Simulation summary

PBEsol run on BaGa4Se7 (barium gallium selenide) [Pc] finished: V/N = 25.9 A^3/atom [measured: volume 26.01 Å³/atom (93 K, diffraction)]
B3LYP run on Li3NiCoMnO6 [C2] finished: V/N = 8.6 A^3/atom
r2SCAN0 run on C15 GdPt2 finished: V/N = 18.6 A^3/atom [measured: volume 18.54 Å³/atom (diffraction)]
LDA run on Ba3Dy2P4S16 [Pbcn] finished: V/N = 23.1 A^3/atom [measured: volume 24.72 Å³/atom (293 K, diffraction)]
PBEsol run on AsSeI [P21/c] finished: V/N = 29.9 A^3/atom [measured: volume 30.09 Å³/atom (diffraction)]
r2SCAN+D4 run on IrSe2 (iridium selenide) [Pnma] finished: V/N = 19.6 A^3/atom [measured: volume 19.35 Å³/atom (diffraction)]
r2SCANh run on YCl3 (yttrium chloride) [C2/m] finished: V/N = 32.1 A^3/atom [measured: volume 31.05 Å³/atom (diffraction)]
OFR2 run on D023 HfAl3 [I4/mmm] finished: V/N = 16.7 A^3/atom
revPBE run on olivine Tm2ZnS4 finished: V/N = 24.0 A^3/atom [measured: volume 23.21 Å³/atom (diffraction)]
r²SCAN run on C15 ScIr2 [Fd-3m] finished: V/N = 16.6 A^3/atom [measured: volume 16.53 Å³/atom (diffraction)]
HSE06+D3 run on D024 TiPd3 finished: V/N = 14.0 A^3/atom [measured: TiPd3 (Pm-3m): volume 13.94 Å³/atom (diffraction)]
RPBE run on CsLiSO4 [Pnma] finished: V/N = 18.5 A^3/atom [measured: volume 16.25 Å³/atom (diffraction)]